Ca6Al2NF in No. 225
functional: r2SCAN
cell volume per atom: 23.6 Å³/atom

SrCaBi4 in Pm
functional: r2SCAN+rVV10
cell volume per atom: 32.0 Å³/atom

Sr5MnFe4O10 in Cmmm
functional: r2SCAN+U
cell volume per atom: 13.9 Å³/atom

ScPd9Te2 in P4/mmm
functional: r2SCAN
cell volume per atom: 16.4 Å³/atom

MgCo4Ge6 in No. 121
functional: r2SCAN
cell volume per atom: 14.6 Å³/atom

BaCa2Pd9 in No. 166
functional: r2SCAN
cell volume per atom: 18.9 Å³/atom

Nb3Ru in No. 123
functional: r2SCAN
cell volume per atom: 16.7 Å³/atom

ZrPdPt4 in Cmcm
functional: r2SCAN
cell volume per atom: 15.9 Å³/atom

Cs3CuHg2F9 in No. 12
functional: r2SCAN+U
cell volume per atom: 17.7 Å³/atom

PdAu5Zn4 in No. 123
functional: r2SCAN
cell volume per atom: 15.7 Å³/atom

CmTeCl in No. 129
functional: r2SCAN+rVV10
cell volume per atom: 26.3 Å³/atom

KCuSbBr6 in No. 5
functional: r2SCAN+U+rVV10
cell volume per atom: 32.7 Å³/atom

Sc3Ru2PdIn3 in No. 189
functional: r2SCAN
cell volume per atom: 18.9 Å³/atom

NpSe4Br6 in No. 2
functional: r2SCAN+rVV10
cell volume per atom: 32.1 Å³/atom

La2(SeO3)3 in No. 2
functional: r2SCAN
cell volume per atom: 16.5 Å³/atom
lab value: La2(SeO3)3 (Pnma): volume 15.13 Å³/atom (300 K, diffraction)

CeNiIn in P-62m
functional: r2SCAN
cell volume per atom: 21.2 Å³/atom